First-principles data

In3Ga2AlN6 [No. 156], +3% strain applied along the [11-20] axis by PET-OMat-S (machine-learned potential) -> V/N 13.9 A^3/atom
ZrV3Si2Ge2 [No. 6], constrained to the ZrTi3Si2Ge2 lattice by r²SCAN -> magnetic moment 0.44 μB per atom
InS [Pnnm] by GGA-PBE -> unit-cell parameter b 10.70 Å, c 3.999 Å, density 4.671 g/cm3, mean NN distance 2.544 Å [observed: a = 4.451, b = 10.65, c = 3.946 Å (orthorhombic, single crystal, 275 K, single-crystal X-ray diffraction, on the paper's own axes), density 5.2 g/cm³ (orthorhombic, 298 K)]
cotunnite-type SnCl2 [Pnma] by rev-vdW-DF2 -> V/N 25.9 A^3/atom [observed: volume 26.49 Å³/atom (diffraction)]
titanium orthosilicate [No. 65], -1.6% biaxial strain parallel to (010) by GGA-PBE -> unit cell dimension a 6.195 Å, unit-cell parameter b 6.380 Å, c 2.760 Å, density 4.260 g/cm3, mean NN distance 1.814 Å, shortest O nearest-neighbour distance 1.790 Å
Cu2GeSe3 [Cc] by GGA-PBEsol -> unit cell dimension a 6.758 Å, unit-cell parameter b 11.76 Å, c 6.807 Å, density 5.678 g/cm3, mean NN distance 2.377 Å, conventional unit cell angle β 109.3 degrees [observed: a = 6.77, b = 11.862, c = 6.771 Å (single crystal, 293 K, single-crystal X-ray diffraction, on the paper's own axes); Cu2GeSe3 (Imm2): density 5.57 g/cm³]
Cd3S2Se [P2/m], -2.4% biaxial strain in the (001) plane by GGA-PBE -> D(E) averaged from about 0.4 eV below to about 0.4 eV above EF 0.092 states/eV per atom
Na6CSe [No. 166] by AM05 -> V/N 27.2 A^3/atom
aluminum arsenide, -1.5% biaxial strain parallel to (001) by GGA-PBE -> εs 11.4 [observed: unstrained AlAs (F-43m): static permittivity 9.7]
FePtNi6 [No. 123], +1.5% strain along [001], no Poisson relaxation by GGA-PBE -> mean NN distance 2.519 Å, shortest Fe nearest-neighbour distance 2.508 Å, distance from iron to the furthest atom in its first coordination sphere 2.550 Å
ordered Hf0.5Zr0.5SSe [No. 156], +2.4% biaxial strain parallel to (0001) by PET-MAD-S 1.6+D3(BJ) (machine-learned potential) -> energy relative to the unstrained structure 11.67 meV per atom, average of the two in-plane principal stresses (tension taken as positive) 3.237 GPa
VMoCl6 [No. 162], +2% biaxial strain parallel to (10-10) by rVV10 -> c 5.957 Å, density 3.069 g/cm3, mean NN distance 2.419 Å, shortest V nearest-neighbour distance 2.414 Å, distance from vanadium to the furthest atom in its first coordination sphere 2.418 Å, lattice strain Δd/d0 of the (10-10) planes -0.832 %
ordered LiTa0.5Nb0.5O3 [No. 146], +3% biaxial strain parallel to (0001) by PET-OMAD-S (machine-learned potential) -> energy relative to the unstrained structure 18.77 meV per atom, average of the two in-plane principal stresses (tension taken as positive) 8.665 GPa
FeTaTe4 [No. 10] by rev-vdW-DF2 -> V/N 25.7 A^3/atom
Cd5HgS3Se3 [No. 8], +1% biaxial strain parallel to (001) by Stillinger-Weber (force field) -> V/N 26.6 A^3/atom
Ga5AlN3Sb3 [No. 6] by GGA-PBE -> unit cell dimension a 7.838 Å, unit-cell parameter b 3.262 Å, c 10.80 Å, density 4.747 g/cm3, mean NN distance 2.177 Å, conventional unit cell angle β 97.37 degrees
AgMg [R-3m] by GGA-PBEsol -> bulk resistivity × MFP, c direction 8.900 10⁻¹⁶ Ω m², shear modulus (VRH average) 21.56 GPa, modulus of elasticity (Hill average) 58.63 GPa, single-crystal elastic constant C11 113.1 GPa, single-crystal elastic constant C12 50.16 GPa, single-crystal elastic constant C13 39.96 GPa
BaLi2SnSe4 [No. 82] by GGA-PBE -> ΔE relative to the I-42m configuration 142.1 meV per atom
Mo3VS8 [P-6m2] by MACE-MPA-0 (machine-learned potential) (remark: doubtful: it includes the strain energy of another functional's geometry) -> enthalpy of formation -0.83 eV per atom
LuBi2O4Cl [No. 123], -1.5% biaxial strain parallel to (001) by GGA-PBE -> lattice strain Δd/d0 of the (001) planes 1.014 %
Ga3NSe3 [No. 189], P = 1.5 GPa by PBE+D3(BJ) -> theoretical band gap 0.83 eV
ordered W0.75Mo0.25S3 [No. 99] by GGA-PBEsol -> density 3.708 g/cm3, mean NN distance 2.209 Å, unit cell dimension a 8.925 Å, c 5.802 Å, mean first-shell distance ⟨R⟩ for the S site 2.267 Å
ordered Ta0.25Nb0.75N [No. 25], -1% biaxial strain parallel to (001) by GGA-PBEsol -> unit cell dimension a 2.926 Å, unit-cell parameter b 5.463 Å, c 5.152 Å, density 10.40 g/cm3, mean NN distance 2.178 Å, shortest Nb nearest-neighbour distance 2.176 Å
SrGeTeO6 [No. 149] by GGA-PBE -> theoretical minimum vertical band gap 3.159 eV